hexagonal iron monogermanide
functional: r2SCAN
transverse elastic wave velocity in the polycrystal: 3.091 km s⁻¹
Debye characteristic temperature from elastic data: 416.5 K
experimental value: FeGe (cubic B20, P213): Debye temperature 390 K (single crystal, calorimetric, low-temperature specific heat)

KBaTa2O6 (space group Fm-3m)
functional: MACE-MPA-0 (machine-learned potential)
minimum optical phonon frequency ω<sub>min</sub> at the Γ point (imaginary modes negative): 112.4 1/cm

rhombohedral ordered Hf<sub>0.5</sub>Ti<sub>1.5</sub>CN (space group No. 166)
functional: HSE06
enthalpy of formation: -1.41 eV/atom

orthorhombic ordered LaP<sub>0.8</sub>As<sub>0.2</sub> (space group No. 71)
functional: SevenNet-0 (machine-learned potential)
mean atomic volume: 28.1 Å³/atom

Sr3CaO (space group Pm-3m)
functional: r2SCAN
bulk modulus B: 27 GPa

trigonal C<sub>6</sub>H<sub>10</sub>O<sub>3</sub> (space group No. 145)
functional: r2SCAN+D3(BJ)
remark: doubtful: two programs disagree under rVV10
unit cell dimension a: 9.648 Å
experimental value: a = 9.834, c = 5.995 Å (180 K, diffraction)

cubic krypton (Kr) (space group No. 225)
functional: rVV10
calculated E<sub>g</sub>^dir: 6.760 eV
experimental value: Kr (solid, Fm-3m): band gap 11.61 eV

cubic TiNbMn<sub>4</sub> (space group No. 216)
functional: r2SCAN+rVV10
remark: doubtful: it includes the strain energy of another functional's geometry
enthalpy of formation: -0.05 eV/atom